DFT results

Within r2SCAN, CdInGaGeN<sub>4</sub> (I-4, tetragonal) (-3% uniaxial strain along [100]) is found to have an atomic volume of 13 Å³/atom.
Pd2NiGa (P4/mmm) was studied in PET-OMat-S (machine-learned potential), where its atomic volume equals 14 Å³/atom.
Within HISS+SOC, TaTiCo<sub>3</sub>Cu (R3m, rhombohedral) (+2.4% uniaxial strain along [0001]) is found to have an atomic volume of 12 Å³/atom.
Ag<sub>2</sub>FeSnS<sub>4</sub> (Fmm2, orthorhombic) (-1% biaxial strain in the (001) plane) was studied in SevenNet-0 (machine-learned potential), where its atomic volume equals 23 Å³/atom. Experimentally, unstrained Ag2FeSnS4 (I-42m) has a volume of 22.57 Å³/atom (diffraction).
Within r2SCAN, CsRbCu2F6 (I422) (at 6 GPa) is found to have an atomic volume of 13 Å³/atom.
Within CHGNet 0.3.0 (machine-learned potential), anticotunnite magnesium germanide is found to have an atomic volume of 21 Å³/atom.
Within PBEsol, Au<sub>2</sub>AlGaO<sub>4</sub> (R-3m, rhombohedral) is found to have an atomic volume of 12 Å³/atom.
Within r2SCAN, Cs2CaSnO4 (P2/m) is found to have an atomic volume of 18 Å³/atom.
Within PBEsol, Mn<sub>2</sub>Ge (P6<sub>3</sub>/mmc, hexagonal) (-3% uniaxial strain along [0001]) is found to have an atomic volume of 12 Å³/atom.
MnB (Cmcm) (+3% biaxial strain in the (001) plane) was studied in r2SCAN (remark: doubtful), where its atomic volume equals 9 Å³/atom. As measured, unstrained MnB (Pnma) has a volume of 8.58 Å³/atom (diffraction).
Within PET-OMat-S (machine-learned potential), Si<sub>2</sub>CSn (Pmm2, orthorhombic) is found to have an atomic volume of 18 Å³/atom.
Within PBEsol, K<sub>3</sub>WO<sub>4</sub>F (P-43m, cubic) is found to have an atomic volume of 20 Å³/atom.
CdMg3Se4 (Pmm2) was studied in r2SCAN, where its atomic volume equals 27 Å³/atom.
Within PET-OMat-S+D3(BJ) (machine-learned potential), LiCuAg<sub>2</sub>Cl<sub>4</sub> (Amm2, orthorhombic) is found to have an atomic volume of 22 Å³/atom.
Within r2SCAN, V2RhPt (P4/mmm) is found to have an atomic volume of 14 Å³/atom.
Within PBEsol, Cu<sub>4</sub>ZnCdSn<sub>2</sub>S<sub>8</sub> (C2, monoclinic) (+2% biaxial strain in the (001) plane) is found to have an atomic volume of 21 Å³/atom.
Within HSE06, Mn<sub>8</sub>Sn (I4/mmm, tetragonal) (-1% uniaxial strain along [001]) is found to have an atomic volume of 11 Å³/atom.
Within MACE-MPA-0+D3(BJ) (machine-learned potential), Pb2Hg2S3Se (R3m) is found to have an atomic volume of 24 Å³/atom.
Within PET-OMAD-S (machine-learned potential), rutile niobium dioxide (P4<sub>2</sub>/mnm, tetragonal) is found to have an atomic volume of 12 Å³/atom. In the lab, NbO2 (I41/a) shows a volume of 11.69 Å³/atom (diffraction).
Fe<sub>5</sub>Al<sub>3</sub> (Cmmm, orthorhombic) was studied in MEAM (force field), where its atomic volume equals 12 Å³/atom.
Within PBEsol, HfSn<sub>5</sub>N<sub>8</sub> (R-3m, rhombohedral) is found to have an atomic volume of 13 Å³/atom.
Within rVV10, NiOF<sub>3</sub> (C2/m, monoclinic) is found to have an atomic volume of 12 Å³/atom.
CdSiO<sub>3</sub> (cadmium metasilicate) (P2<sub>1</sub>/c, monoclinic) (-1% uniaxial strain along [010]) was studied in PBEsol, where its atomic volume equals 13 Å³/atom. As measured, unstrained CdSiO3 (P21/c) has a volume of 12.62 Å³/atom (293 K, diffraction).
cubic Al1 Cl6 Fr2 K1 (Fm-3m, No. 225) was studied in r2SCAN, where its atomic volume equals 31 Å³/atom.